## zinc-blende Sn₀.₅Ge₀.₅
AM05+SOC results
remark: doubtful: it includes the strain energy of another functional's geometry
ΔE (vs. R3̄m phase): -78.07 meV/atom

## orthorhombic indium silver oxide (InAgO) (Cmme), 15 GPa
DFT-PBEsol results
unit cell dimension b: 8.561 angstrom
c-axis length: 3.061 angstrom
density ρ: 8.775 g/cm3
average nearest-neighbor distance: 2.116 angstrom

## rock-salt HfN (Fm-3m)
DFT-r2SCAN results
stiffness matrix element C44: 126.9 GPa
Voigt-Reuss-Hill Poisson ratio ν_VRH: 0.259
polycrystalline longitudinal sound velocity: 6.089 km s⁻¹
transverse sound velocity vt of the polycrystalline aggregate: 3.474 km s⁻¹
Debye characteristic temperature from elastic data: 509.6 K
expt.: C44 150 GPa (rock salt), Poisson's ratio 0.25 (cubic), Debye temperature 291 K (NaCl type, 298 K, diffraction, X-ray Debye-Waller factors)

## CoFe (R-3m), started as R-3m
DFT-PBE results
atomic volume: 11.4 A^3/atom
expt.: CoFe (Pm-3m): volume 11.66 Å³/atom (diffraction)

## tetragonal Ti-Mo-Co-Ni compound Ti₂Mo₂Co₅Ni (P4/mmm)
WC results
magnetization M: 0.59 μ_B/atom

## tetragonal ordered Sn₀.₅Ge₀.₅Se₀.₅Te₀.₅ (P4mm), +3% uniaxial deformation along [100]
PBE0 results
remark: doubtful: the step to a band edge, which was taken from another method's bands, may not hold here
calculated lowest direct band-gap energy E_dir: 0.856 eV

## monoclinic iridium platinum nickel germanide (Ir₂PtNiGe₄) (Pm)
DFT-PBE results
enthalpy of formation: -0.38 eV/atom

## NbInBi (Cc)
DFT-PBE results
density ρ: 9.565 g/cm3
average nearest-neighbor distance: 2.909 angstrom
unit cell dimension a: 5.833 angstrom
unit cell dimension b: 10.05 angstrom
c-axis length: 10.23 angstrom
conventional unit cell angle β: 105.3 deg

## trigonal ordered In₀.₂₅Ga₀.₇₅Se₀.₅S₀.₅ (P3m1)
HSE06@PBE results
calculated band-gap energy: 1.57 eV

## ZrSn2S6 (P-3m1)
DFT-r2SCAN results
directionally averaged hole effective mass (harmonic mean): 0.894 m0

## tetragonal SrRuO₂S (P4/mmm)
DFT-PBEsol results
enthalpy of formation: -1.47 eV/atom

## YSc2GaN4 (I4/mmm)
DFT-PBEsol results
bulk modulus: 195 GPa

## TaNbRu2 (P4/mmm)
DFT (LDA) results
calculated band-gap energy: 0.00 eV

## willemite-II Si3N4 (I-43d)
DFT (LDA) results
atomic volume: 9.4 A^3/atom
expt.: Si3N4 (P63/m): volume 10.39 Å³/atom (200 K, diffraction)

## CaCl2-type calcium bromide (Pnnm), -2.4% (100) biaxial strain
vdW-DF-cx results
directionally averaged hole effective mass (harmonic mean): 0.975 m0
total energy per atom referenced to zero strain: 3.710 meV/atom
mean in-plane stress (negative in compression): -0.790 GPa

## Nb6SiC2N3 (Amm2), +0.8% uniaxial strain along [001]
DFT-r2SCAN results
unit cell dimension a: 5.973 angstrom
unit cell dimension b: 2.977 angstrom
c-axis length: 16.42 angstrom
density ρ: 7.413 g/cm3
average nearest-neighbor distance: 2.263 angstrom
d_min(C–first shell): 2.224 angstrom

## Sn4S5Se3 (P3m1), -1% biaxial strain in the (0001) plane
PBE+D3(BJ) results
atomic volume: 23.5 A^3/atom

## hexagonal TaAs (tantalum arsenide) (P6₃mc)
DFT-PBEsol results
density ρ: 11.77 g/cm3
average nearest-neighbor distance: 2.596 angstrom
unit cell dimension a: 2.994 angstrom
c-axis length: 9.295 angstrom
mean bond length between the As site and its 4 nearest neighbours: 2.661 angstrom

## Hf4WC5 (R-3m)
MACE-MPA-0 (machine-learned potential) results
frequency of the lowest Γ-point optical mode (negative values denote imaginary frequencies): 73.09 cm⁻¹

## hexagonal titanium hafnium silicide (TiHfSi) (P6₃/mmc), -1.2% (0001) biaxial strain
PET-OMAD-S (machine-learned potential) results
frequency of the lowest Γ-point optical mode (negative values denote imaginary frequencies): 89.30 cm⁻¹

## hexagonal vanadium niobium carbide (VNbC₂) (P6̄m2), 10 GPa
DFT (LDA) results
remark: doubtful
atomic volume: 9.7 A^3/atom

## wurtzite silicon carbide, +1.6% (101̄0) biaxial strain
DFT-PBEsol results
me*: 0.36 m0
expt.: unstrained SiC (phase not stated): electron mass 0.6 m_e (mean value)

## monoclinic ordered TiTa₀.₅Nb₀.₅Si₄ (Cm), +0.5% uniaxial deformation along [001]
DFT-PBEsol results
density of states N(E) averaged over approximately EF ± 0.4 eV: 0.406 states/eV per atom
total energy per atom referenced to zero strain: 0.158 meV/atom
applied uniaxial stress (σ > 0 for tension): 0.826 GPa

## CdHgTe2 (P3m1), +1% biaxial strain in the (0001) plane
DFT-PBEsol results
lattice strain perpendicular to the (0001) planes: -0.765 %